Calculated properties

Ni₃Fe₂TeO₉ (P6₃cm); r2SCAN; density 6.08 g/cm³; energy above competing phases 59 meV/atom; cohesive energy 4.70 eV/atom
Tl₃AsSe₃ (thallium arsenic selenide) (R3m); r2SCAN+rVV10; net moment 0.00 μB/atom
IrPSe (P2₁3); r2SCAN+rVV10; volume 16.4 Å³/atom
Zr₂FeOs₃ (P6₃/mmc); PBE; largest atomic moment 1.74 μB; magnetisation 0.00 T; size of the spin polarisation at Fermi level 0.0 %; lead of parallel spins over the best other order -13 meV per magnetic atom
Na₂SrNiF₆ (Pc); r2SCAN; energy of formation -3.12 eV/atom
Ra₂SiS₄ (C2/m); r2SCANh; volume 28.6 Å³/atom
PbS₂O₇ (lead pyrosulfate) (P1̄); HSE06; calculated least direct gap 6.61 eV
Be₄UN₄ (I4/m); r2SCAN; volume 8.5 Å³/atom
RbCoCl₃ (rubidium cobalt trichloride) (P6₃/mmc); r2SCAN+U+rVV10; largest atomic moment 2.66 μB; magnetisation 0.00 T; lead of parallel spins over the best other order -10 meV per magnetic atom; vs experiment: ordered moment = 3.19 μB (for Co, 1.5 K, neutron powder diffraction)
FeClF₂ (Cc); r2SCAN+U; largest atomic moment 3.97 μB; magnetisation 0.00 T; lead of parallel spins over the best other order -125.1 meV per magnetic atom
Fe₃V₃Mo₂O₁₈ (P3); r2SCAN+U; net moment 0.00 μB/atom
BaCaCl4 (Pmc21); r2SCAN+rVV10; net moment 0.00 μB/atom